Computed values

2H-SnS2 (P-3m1) by PBE+D3(BJ) → static k value 15 [lab value: static permittivity = 17.8 (in the basal plane)]
Rb2PtC2 (P-3m1), on the lattice of K2PtC2 by DFT (PBEsol) (remark: doubtful) → static k value 12
Ba2TiSnO6 (Amm2), uniaxially strained by +1.6% along [100] by DFT (PBEsol) → static k value 31
half-Heusler TiCoSb by DFT (PBEsol) → static k value 31
zinc-blende InP (F-43m) by DFT-LDA (remark: doubtful) → static k value 15 [lab value: static permittivity = 12.4 (300 K)]
GaAl5N6 (R3) by DFT (PBE) → static k value 9
Li2CdSiSe4 (I-4) by DFT (PBE) → static k value 9
RbKMg2F6 (Fm-3m) by DFT (PBE) → static k value 7
InPS4 (I-4), +2% uniaxial strain along [100] by DFT (PBE) → static k value 9
Ag3NbSe4 (P-43m) by PBE+D3(BJ)-ATM → static k value 6
Cd2SSe (R3m) by DFT (PBEsol) (remark: doubtful) → static k value 11
rock salt LiF, uniaxial [001] strain of +1.6%, laterally clamped by DFT (PBEsol) → static k value 10 [lab value: unstrained LiF (Fm-3m): static permittivity = 9 (298 K)]
rhombohedral BaTiO3 (R3m) by DFT (PBE) → static k value 31 [lab value: static permittivity = 500 (trigonal perovskite, 173 to 203 K, approximate, below 100 MHz)]
4H-SiC, +4.5% biaxial strain parallel to (0001) by DFT (PBE) → static k value 11 [lab value: unstrained SiC (4H, P63mc): static permittivity = 9.7 (300 K)]
zinc-blende GaP (F-43m) by DFT (PBEsol) → static k value 13 [lab value: static permittivity = 11 (298 K)]
Mg2CdZnS4 (I-42m), +1.2% biaxial strain parallel to (001) by DFT (PBE) → static k value 8